{"compound": "ScZrCoSi", "space_group": "Amm2", "method": "r2SCAN meta-GGA", "largest local moment [μ_B]": 1.29, "magnetisation μ0M [T]": 0.00, "modulus of the electron spin polarization P(EF) [%]": 0.0, "E(lowest non-FM order) − E(FM) [meV per magnetic atom]": -68}
{"compound": "Ni3Os2Ir4", "space_group": "P4/mmm", "method": "r2SCAN meta-GGA", "largest local moment [μ_B]": 0.42, "magnetisation μ0M [T]": 0.13, "modulus of the electron spin polarization P(EF) [%]": 2, "E(lowest non-FM order) − E(FM) [meV per magnetic atom]": 5}
{"compound": "Fe6NiAs", "space_group": "I4/mmm", "method": "r2SCAN meta-GGA", "largest local moment [μ_B]": 2.88, "magnetisation μ0M [T]": 2.10, "modulus of the electron spin polarization P(EF) [%]": 55, "E(lowest non-FM order) − E(FM) [meV per magnetic atom]": 172.8}
{"compound": "Y4Pd3", "space_group": "C2/m", "method": "r2SCAN meta-GGA", "largest local moment [μ_B]": 0.11, "magnetisation μ0M [T]": 0.03, "modulus of the electron spin polarization P(EF) [%]": 9, "E(lowest non-FM order) − E(FM) [meV per magnetic atom]": 18}
{"compound": "PtGa2WO6", "space_group": "Cmmm", "method": "r2SCAN meta-GGA", "largest local moment [μ_B]": 0.63, "magnetisation μ0M [T]": 0.00, "E(lowest non-FM order) − E(FM) [meV per magnetic atom]": -47}
{"compound": "MnReCl6", "space_group": "R-3", "method": "r2SCAN+U", "largest local moment [μ_B]": 4.46, "magnetisation μ0M [T]": 0.13, "E(lowest non-FM order) − E(FM) [meV per magnetic atom]": -69.7}
{"compound": "Ag2TcI6", "space_group": "P-31m", "method": "r2SCAN+rVV10", "largest local moment [μ_B]": 2.20, "magnetisation μ0M [T]": 0.00, "E(lowest non-FM order) − E(FM) [meV per magnetic atom]": -9}
{"compound": "Rh2PtAl2", "space_group": "P4/mmm", "method": "r2SCAN meta-GGA", "remark": "the magnetic order is undecided", "largest local moment [μ_B]": 0.78, "magnetisation μ0M [T]": 0.08, "modulus of the electron spin polarization P(EF) [%]": 45, "E(lowest non-FM order) − E(FM) [meV per magnetic atom]": -1}
{"compound": "RbMnCrTe2", "space_group": "I-4m2", "method": "r2SCAN+rVV10", "largest local moment [μ_B]": 4.14, "magnetisation μ0M [T]": 0.00, "E(lowest non-FM order) − E(FM) [meV per magnetic atom]": -446}
{"compound": "CeNpO4", "space_group": "Fd-3m", "method": "r2SCAN+U", "largest local moment [μ_B]": 2.62, "magnetisation μ0M [T]": 0.44, "E(lowest non-FM order) − E(FM) [meV per magnetic atom]": 8}
{"compound": "OsN2F4", "space_group": "C2/m", "method": "r2SCAN meta-GGA", "largest local moment [μ_B]": 0.65, "magnetisation μ0M [T]": 0.00, "E(lowest non-FM order) − E(FM) [meV per magnetic atom]": -117}
{"compound": "Fe3VO6", "space_group": "C2/m", "method": "r2SCAN+U", "largest local moment [μ_B]": 3.88, "magnetisation μ0M [T]": 0.00}
{"compound": "FeGaTeO6", "space_group": "Cmmm", "method": "r2SCAN+U", "largest local moment [μ_B]": 4.02, "magnetisation μ0M [T]": 0.00, "E(lowest non-FM order) − E(FM) [meV per magnetic atom]": -27}
{"compound": "kagome Fe3Sn2", "space_group": "R-3m", "method": "DFT (PBE)", "largest local moment [μ_B]": 2.15, "magnetisation μ0M [T]": 0.88, "modulus of the electron spin polarization P(EF) [%]": 40, "E(lowest non-FM order) − E(FM) [meV per magnetic atom]": 17, "expt.": "ordered moment = 2.02 μB (rhombohedral, for Fe, 4.2 K), net moment = 1.18 μB/atom (roughly, at 5 K)"}
{"compound": "Sr7Cr2O11", "space_group": "I4/mmm", "method": "r2SCAN+U", "largest local moment [μ_B]": 1.70, "magnetisation μ0M [T]": 0.00, "modulus of the electron spin polarization P(EF) [%]": 0.0, "E(lowest non-FM order) − E(FM) [meV per magnetic atom]": -17}
{"compound": "RbNi4O8", "space_group": "P21/m", "method": "r2SCAN+rVV10", "remark": "the magnetic order is undecided", "largest local moment [μ_B]": 0.79, "magnetisation μ0M [T]": 0.08}
{"compound": "Mn3Co3SiP2", "space_group": "P-6", "method": "DFT (PBE)", "largest local moment [μ_B]": 2.76, "magnetisation μ0M [T]": 1.12, "modulus of the electron spin polarization P(EF) [%]": 57, "E(lowest non-FM order) − E(FM) [meV per magnetic atom]": 13}
{"compound": "Fe4AsP", "space_group": "Pm", "method": "r2SCAN meta-GGA", "largest local moment [μ_B]": 2.85, "magnetisation μ0M [T]": 0.00, "modulus of the electron spin polarization P(EF) [%]": 0.0}
{"compound": "Sr3CoO5", "space_group": "I4/mcm", "method": "r2SCAN meta-GGA", "largest local moment [μ_B]": 2.90, "magnetisation μ0M [T]": 0.00, "E(lowest non-FM order) − E(FM) [meV per magnetic atom]": -5}
{"compound": "BaCuFeS3", "space_group": "C2221", "method": "r2SCAN meta-GGA", "largest local moment [μ_B]": 3.31, "magnetisation μ0M [T]": 0.00, "E(lowest non-FM order) − E(FM) [meV per magnetic atom]": -242}
{"compound": "La3V4O12", "space_group": "Pmm2", "method": "DFT (PBE)", "largest local moment [μ_B]": 0.58, "magnetisation μ0M [T]": 0.01, "modulus of the electron spin polarization P(EF) [%]": 1}
{"compound": "Bi2VO5", "space_group": "I4mm", "method": "r2SCAN+U", "largest local moment [μ_B]": 0.70, "magnetisation μ0M [T]": 0.00, "E(lowest non-FM order) − E(FM) [meV per magnetic atom]": -23}
{"compound": "FeCoRhAl", "space_group": "F-43m", "method": "DFT (PBE)", "largest local moment [μ_B]": 3.02, "magnetisation μ0M [T]": 1.12, "modulus of the electron spin polarization P(EF) [%]": 28, "E(lowest non-FM order) − E(FM) [meV per magnetic atom]": 61.1}
{"compound": "MnVO4", "space_group": "P-1", "method": "DFT (PBE)", "largest local moment [μ_B]": 2.93, "magnetisation μ0M [T]": 0.00, "E(lowest non-FM order) − E(FM) [meV per magnetic atom]": -67}